First-principles data

AgBC4N4 in P-43m, silver-site palladium, 1/4 substitution / HSE06 / theoretical max. energy gap near EF 3.986 eV / theoretical energy gap between occupied and unoccupied states 3.986 eV / total spin moment per cell 1 Bohr magnetons / largest atomic spin magnetic moment 0.804 Bohr magnetons
langasite-type Ba3Ga3Si2NbO14, barium-site potassium, 1/6 substitution / HISS / theoretical max. energy gap near EF 3.588 eV / theoretical energy gap between occupied and unoccupied states 2.434 eV / total spin moment per cell 1 Bohr magnetons / largest atomic spin magnetic moment 0.478 Bohr magnetons
wurtzite-stannite Cu2ZnGeS4 in Pmn21, W substituting for Ge, 1 in 4 / evGW0@r2SCAN / theoretical max. energy gap near EF 0.927 eV / theoretical energy gap between occupied and unoccupied states 0.927 eV [expt.: undoped Cu2ZnGeS4 (wurtz-stannite, Pmn21): band gap 2.02 eV (300 K, indirect, average or recommended value)]
baryte (BaSO4), neutral oxygen vacancy (site 2 of 3), 48-atom simulation cell / HSE06 / theoretical max. energy gap near EF 6.779 eV / theoretical energy gap between occupied and unoccupied states 6.779 eV
FrBe2BO3F2 in R32, neutral francium vacancy, 36-atom simulation cell / PBEsol / theoretical max. energy gap near EF 6.108 eV / theoretical energy gap between occupied and unoccupied states 0.000 eV
Cs2LiBi in Cmcm, bismuth-site tin, 1/8 substitution / evGW0@r2SCAN (remark: doubtful: the step to a band edge, which was taken from another method's bands, may not hold here) / theoretical max. energy gap near EF 0.818 eV / theoretical energy gap between occupied and unoccupied states 0.818 eV
Ni2SiO4 spinel, nickel-site hafnium, 1/8 substitution / HSE06 (remark: doubtful) / theoretical max. energy gap near EF 1.526 eV
orthorhombic AgCNS in Pnnm, sulfur-site tellurium, 1/8 substitution / HSE06 / theoretical max. energy gap near EF 3.196 eV / theoretical energy gap between occupied and unoccupied states 3.196 eV [expt.: AgCNS (C2/c): band gap 3.4 eV (powder, nanostructure, diffuse reflectance)]
ordered In0.2Ga0.8N in Imm2, nitrogen-site oxygen (next to 2 Ga and 2 In), 1/15 substitution / r²SCAN / theoretical max. energy gap near EF 1.233 eV / theoretical energy gap between occupied and unoccupied states 0.000 eV [expt.: In0.2Ga0.8N (alloy, P63mc): band gap 2.58 eV (film, 51 nm, band-edge photoluminescence peak)]
LiP in P2_1/c / B3LYP / theoretical max. energy gap near EF 2.017 eV / theoretical energy gap between occupied and unoccupied states 2.017 eV
ordered HgSn0.5Si0.5P2 in I-4 / HLE16 / theoretical max. energy gap near EF 0.742 eV / theoretical energy gap between occupied and unoccupied states 0.742 eV
SnS in P4/m, sulfur-site antimony (site 1 of 2), 1/16 substitution / r2SCAN+rVV10 / theoretical max. energy gap near EF 0.377 eV / theoretical energy gap between occupied and unoccupied states 0.000 eV [expt.: undoped SnS (Pnma): band gap 1.01 eV (powder, diffuse reflectance spectroscopy)]
ordered PbS0.25Se0.25Te0.5 in P2/m, neutral selenium on the sulfur site, 32-atom simulation cell / GW (G₀W₀@PBEsol) / theoretical max. energy gap near EF 0.761 eV / theoretical energy gap between occupied and unoccupied states 0.761 eV
RbSnSe2S in P-1, selenium-site phosphorus (5-fold site), 1/12 substitution / HSE06 / theoretical max. energy gap near EF 1.596 eV / theoretical energy gap between occupied and unoccupied states 1.596 eV / total spin moment per cell 1 Bohr magnetons / largest atomic spin magnetic moment 0.308 Bohr magnetons
CdHg3S2Te2 in Amm2, neutral Te vacancy (next to 4 Hg), 32-atom cell / r²SCAN / theoretical max. energy gap near EF 0.820 eV / theoretical energy gap between occupied and unoccupied states 0.820 eV
Ca3BSbO3 in P6_3/mmc / HSE06 / theoretical max. energy gap near EF 2.885 eV / theoretical energy gap between occupied and unoccupied states 2.885 eV